{"formula": "tetragonal ordered PbS0.5Se0.5 (110) surface", "sg": "No. 123", "case": "8.9 Å film", "xc": "HSE03", "ionization energy [eV]": 4.4}
{"formula": "ordered GaTe0.5S0.5", "case": "two-dimensional crystal", "xc": "LDA", "ionization energy [eV]": 5.7}
{"formula": "GeSb2Se2Te2", "case": "sheet", "xc": "LDA", "remark": "doubtful", "ionization energy [eV]": 5.8}
{"formula": "hexagonal NaGeN (11-20) surface", "sg": "No. 186", "case": "4.7 Å film", "xc": "PBE+D3", "ionization energy [eV]": 3.1}
{"formula": "monoclinic ordered PbS0.8Se0.2 (100) surface", "sg": "No. 12", "case": "18.5 Å film", "xc": "PBE", "ionization energy [eV]": 4.6}
{"formula": "monoclinic AlB3N3P (010) surface", "sg": "No. 8", "case": "7.0 Å film", "xc": "vdW-DF-C09", "ionization energy [eV]": 5.1}
{"formula": "m-zirconium oxide (010) surface", "case": "7.9 Å film", "xc": "vdW-DF-cx", "ionization energy [eV]": 3.5}
{"formula": "tetragonal silicon diselenide (110) surface", "sg": "No. 122", "case": "6.3 Å film", "xc": "WC", "ionization energy [eV]": 6.1}
{"formula": "ytterbium monotelluride", "case": "(001) surface slab, about 12 Å thick", "xc": "PBEsol", "remark": "4f levels left out", "ionization energy [eV]": 4.8}
{"formula": "HfZrO4", "sg": "Pc", "case": "(010) surface, 10.1 Å film", "xc": "PBEsol", "ionization energy [eV]": 7.1}
{"formula": "trigonal ordered HgS0.5Se0.5 (11-20) surface", "sg": "No. 156", "case": "8.5 Å film", "xc": "revTPSS", "ionization energy [eV]": 5.6}
{"formula": "zinc-blende Sn0.5Ge0.5 (110) surface", "case": "11.0 Å film, hydrogen-capped", "xc": "PBEsol", "ionization energy [eV]": 4.4}
{"formula": "WSeTe", "sg": "P63mc", "case": "sheet, 2 layers", "xc": "PBE", "remark": "doubtful", "ionization energy [eV]": 5.3}
{"formula": "rhombohedral GeSb2STe3", "sg": "No. 160", "case": "two-dimensional crystal, 1 layer", "xc": "AM05", "remark": "doubtful", "ionization energy [eV]": 4.5}
{"formula": "1T-platinum diselenide", "case": "two-dimensional crystal, 1 layer", "xc": "PBE", "ionization energy [eV]": 5.7}
{"formula": "ilmenite-type LN (10-11) surface", "sg": "No. 148", "case": "4.3 Å film", "xc": "HSE06@PBE", "ionization energy [eV]": 8.3}
{"formula": "orthorhombic ordered AlP0.6As0.4 (100) surface", "sg": "No. 44", "case": "5.9 Å film", "xc": "PBEsol", "ionization energy [eV]": 5.5}
{"formula": "α-germanium monoselenide", "case": "two-dimensional crystal, 3 layers", "xc": "HSE06@PBE", "ionization energy [eV]": 4.8, "observed": "GeSe (orthorhombic (GeS-type, Pnma)): ionisation energy 5.47 eV (photoemission)"}
{"formula": "scheelite-type RbTcO4", "sg": "I41/a", "case": "(001) surface, 13.1 Å film", "xc": "PBE", "ionization energy [eV]": 7.2}
{"formula": "lautite (CuAsS)", "case": "(100) surface plane, 11.4 Å film", "xc": "r²SCAN", "ionization energy [eV]": 4.5}
{"formula": "anatase hafnium dioxide (110) surface", "case": "5.7 Å film", "xc": "LDA", "ionization energy [eV]": 7.1}
{"formula": "beta-InSe", "sg": "P63/mmc", "case": "sheet, 2 layers", "xc": "HSEsol", "ionization energy [eV]": 6.2}
{"formula": "ScInN2", "sg": "P4/mmm", "case": "(110) surface, 4.6 Å film", "xc": "r²SCAN+D3(BJ)-ATM", "ionization energy [eV]": 3.8}
{"formula": "HgTe", "sg": "F-43m", "case": "(110) surface, 13.8 Å film", "xc": "PBEsol", "ionization energy [eV]": 4.8, "observed": "HgTe (F-43m): ionisation energy 5.5 eV (photoelectric threshold)"}
{"formula": "phenacite-type germanium(IV) nitride (0001) surface", "case": "6.2 Å film", "xc": "HSE06@PBE", "ionization energy [eV]": 7.0}
{"formula": "cubic Ag2O", "sg": "Pn-3m", "case": "(111) surface, 5.6 Å film", "xc": "LDA", "ionization energy [eV]": 5.9}
{"formula": "Ta2O5", "sg": "Pmmn", "case": "(010) surface, 19.7 Å film", "xc": "PBE", "ionization energy [eV]": 5.6}
{"formula": "rhombohedral HfSSe", "sg": "No. 160", "case": "two-dimensional crystal, 3 layers", "xc": "PBE0@PBE", "remark": "doubtful", "ionization energy [eV]": 7.2}
{"formula": "rhombohedral Pb4SnSe5 (010) surface", "sg": "No. 166", "case": "8.6 Å film", "xc": "LAK", "ionization energy [eV]": 4.6}
{"formula": "silicon nitride", "case": "(0001) surface slab, about 7 Å thick, with As for the outermost N", "xc": "PW91", "ionization energy [eV]": 5.4}
{"formula": "wurtzite GaP", "sg": "P63mc", "case": "(11-20) surface, 9.7 Å film", "xc": "PBE", "ionization energy [eV]": 5.5, "observed": "GaP (F-43m): ionisation energy 5.86 eV"}
{"formula": "CaH4CdO4", "case": "two-dimensional crystal", "xc": "HSE06@PBE", "ionization energy [eV]": 5.9}